crystal & space group & method & computed bandgap [eV] & experiment \\
\hline
antifluorite Cu$_2$S & - & r²SCAN & 0.0 & Cu2S (phase not stated): band gap 1.2 eV \\
Al1 Co1 Mg1 O4 & Imma & HSE06 & 4.3 & - \\
O3 Sn1 Ta1 & Fd$\bar{3}$m & r²SCAN & 0.0 & - \\
LiLaO(O2) & P21/c & r²SCAN & 3.5 & - \\
Mo2 S4 V1 & C2/m & HSE06 & 0.8 & - \\
Br3 Ge1 K1 & Pnma & HSE06 & 1.7 & - \\
Li1 O6 Sb1 Sn1 Zn1 & R3 & r2SCAN+rVV10 & 2.8 & - \\
Bi14 Br16 Pd1 & P$\bar{1}$ & HSE06 & 1.6 & - \\
Hf2 O16 Pa3 Y3 & C222 & r²SCAN & 3.5 & - \\
S1 Se4 Sn3 & C2/m & r2SCAN+rVV10 & 0.0 & - \\
Mg4 N2 S1 & R$\bar{3}$m & HSE06 & 1.7 & - \\
Cd2 Se3 Zn1 & Cc & an optimally tuned hybrid with spin-orbit coupling & 2.1 & Cd2 Se3 Zn1 (alloy, P63mc): band gap 1.99 eV (295 K, photoluminescence) \\
Hf2 O9 Pt1 Sr3 & P2$_1$/c & HSE06 & 4.3 & - \\
As1 Mo3 Sb6 & I4/mmm & HSE06 & 0.0 & - \\
Cu3 O19 Ta7 & P6$_3$/m & HSE06 & 2.5 & - \\
Mn2AlN3 & Cm & r2SCAN+rVV10 & 0.6 & - \\